First-principles data

We ran HSEsol on Mg3Zn2O5 (R-3m) and found that its calculated width of the largest electronic gap close to EF is 4.161 eV and its calculated occupied-unoccupied gap is 4.161 eV.
We ran DFT-PBE on P_C (site 1 of 6) in SnSi5C6 (P3m1, no. 156) (1 in 18) and found that its lattice parameter a is 3.217 angstrom, its c-axis lattice parameter is 15.81 angstrom, its ⟨d⟩ from the doped site to its 4 NNs is 2.207 angstrom and its change in average atomic volume is 3.039 %.
We ran HSE06@PBE on a sheet of PbI2 (Cmce) (3 layers) and found that its calculated band gap is 2.98 eV. In the lab, PbI2 (R-3m) shows a band gap of 2.8 eV (film, 2 layers, scanning tunnelling spectroscopy).
We ran DFT-r2SCAN on Te_Bi (next to 1 Al and 3 In) in InAlPBi (Pm, no. 6) (1 in 8) and found that its lattice parameter a is 6.147 angstrom, its unit cell dimension b is 4.285 angstrom, its c-axis lattice parameter is 8.659 angstrom, its ⟨d⟩ from the doped site to its 4 NNs is 2.857 angstrom and its change in average atomic volume is 0.077 %.
When Hf2ZrS6 (C2/m, no. 12) is calculated with optB88-vdW (remark: doubtful), the conduction-band effective mass is 0.58 m_0.
When a neutral vanadium antisite on the Mo site in VMoCo2Si2 (P-4m2, no. 115) (24-atom cell) is calculated with DFT-PBE (remark: doubtful), the average DOS within approximately ±0.4 eV of the Fermi level is 0.604 states/eV per atom.
When Mg4AsBr5 (P-62m, no. 189) is calculated with DFT-HSE06, the calculated band gap is 2.71 eV.
We ran HSE06@PBE on a (11-20)-cut slab of GaAlN2 (about 8 Å thick, with In for the outermost Ga) and found that its calculated band gap is 2.33 eV.
We ran DFT-r2SCAN on sodium antimonite (C2/c, no. 15) and found that its mh* (harmonic average over directions) is 0.942 m_0.
We ran DFT-PBEsol on Sc2SnO5 (Cmcm) and found that its atomic volume is 13.3 A^3/atom.
When a (001)-oriented surface of FeRu (Fd-3m, no. 227) (5.5 Å film) is calculated with optB88-vdW (remark: not the ground state), the calculated band gap is 0.00 eV.
We ran DFT-PBEsol on Va_Mg^{×} (site 6 of 7) in CaMg14Mn (Amm2, no. 38) (32-atom cell, from the pure elements) and found that its defect formation enthalpy ΔHf is 0.67 eV.
When a (11-20)-oriented surface of Al2PAs (R3m, no. 160) (7.9 Å film) is calculated with DFT-PBEsol, the calculated min. direct gap is 1.482 eV.
We ran mBJ on InAlSb2 (R3m, no. 160) and found that its calculated width of the largest electronic gap close to EF is 0.805 eV and its calculated occupied-unoccupied gap is 0.805 eV.
When a (110)-oriented surface of rutile germanium dioxide (P42/mnm, no. 136) (12.5 Å film) is calculated with DFT (LDA) (remark: doubtful: it includes the strain energy of another functional's geometry), the surface energy per unit area is 1.28 J/m2.
When Ge2SeS3 (P1, no. 1) is calculated with DFT-HSE06 (remark: doubtful: it includes the strain energy of another functional's geometry), the GeSe2–GeS2 mixing energy (Fdd2 endmembers as reference) is 8.013 meV atom⁻¹.
We ran DFT-PBEsol on N substituting for O (site 3 of 4) in Mg6ZnO7 (R-3m) (14.3% N) (remark: doubtful: the moment doesn't fit the electron count, so bands are partly filled on this k-mesh) and found that its calculated width of the largest electronic gap close to EF is 1.148 eV and its calculated occupied-unoccupied gap is 0.000 eV.
We ran DFT (LDA) on a (111)-oriented surface of vacancy-ordered double perovskite cesium tin(IV) iodide (13.9 Å film) and found that its calculated band gap is 0.35 eV.
When B_i^{×} in FeCoNi (Imm2, no. 44) (27-atom cell) is calculated with DFT (LDA) (remark: doubtful), the average DOS within approximately ±0.4 eV of the Fermi level is 1.389 states/eV per atom, the near-EF spin polarization is -7.01 % and the net magnetic moment of the simulation cell (spin only) is 33.23 μB.
We ran rev-vdW-DF2 on Va_Te^{×} (site 3 of 6) in Mo4SSeTe6 (Pm, no. 6) (24-atom cell, from the pure elements) and found that its defect formation enthalpy ΔHf is 2.62 eV.
We ran rSCAN on H_i^{×} in bcc niobium (32-atom cell, from the pure elements) (remark: doubtful: it includes the strain energy of another functional's geometry) and found that its defect formation enthalpy ΔHf is -0.59 eV.
We ran PBE+D3(BJ) on a sheet of BiVC2 (P63mc) (3 layers) (remark: doubtful) and found that its E_vac − EF is 5.65 eV.
We ran DFT-r2SCAN on In_Sn (site 1 of 2) in Sn2Si3C2Ge3 (P1, no. 1) (1 in 6) and found that its substitution energy E_sub is -0.17 eV.
When CrSi2-type niobium digermanide is calculated with r²SCAN+rVV10, the calculated band gap is 0.00 eV. In experiments on it, the band gap is 0 eV (a metal, no gap).